Calculated properties

ScSnTe (P4/nmm), -1% biaxial strain in the (001) plane by TM => volume 24.0 Å³ per atom
SrAgSb (P-6m2) by r2SCAN => volume 29.3 Å³ per atom [expt.: SrAgSb (P63/mmc): volume = 27.93 Å³/atom (diffraction)]
Co₂SnGe₂ (P-3m1) by TM (remark: doubtful: the cell isn't fully relaxed) => volume 14.9 Å³ per atom
Pb2Zn2SSe3 (R3m) by PBEsol => volume 27.6 Å³ per atom
FeCo₄Mn (P6/mmm), -2.4% uniaxial strain along [0001] by SevenNet-0 (machine-learned potential) => volume 11.0 Å³ per atom
Zr₂GeN (P6₃/mmc) by SevenNet-l3i5 (machine-learned potential) => volume 15.9 Å³ per atom
In4PBiSb2 (R3m) by PBEsol => volume 33.0 Å³ per atom
ilmenite-type magnesium metastannate by rigid-ion Morse (force field) => volume 11.5 Å³ per atom
Au3Cu (I4/mmm) by PBEsol => volume 15.7 Å³ per atom [expt.: Au3Cu (Pm-3m): volume = 17.07 Å³/atom (diffraction)]
BaSrCaF6 (Imm2) by PET-MAD-S 1.6 (machine-learned potential) => volume 16.4 Å³ per atom
BaPdZnAl (R3m) by PBEsol => volume 24.0 Å³ per atom
Mg₂LaTaO₆ (C2/m) by r2SCAN => volume 13.4 Å³ per atom
rock-salt hafnium(III) nitride (Fm-3m) by HSE03 => volume 11.6 Å³ per atom [expt.: volume = 11.53 Å³/atom (diffraction)]
PbCdS₂ (R-3m) by r2SCAN+rVV10+SOC => volume 22.9 Å³ per atom
La2Ru3Fe (R-3m) by r2SCAN (remark: doubtful) => volume 18.6 Å³ per atom
KGaGe (P6₃/mmc) by r2SCAN => volume 27.9 Å³ per atom